DFT results

crystal; symmetry; functional; atomic volume [Å^3/atom]; lab value
FeI4; Cmmm; rVV10; 33; -
K4CdAs2; R-3m; DFT-r2SCAN; 38; volume = 38.42 Å³/atom (diffraction)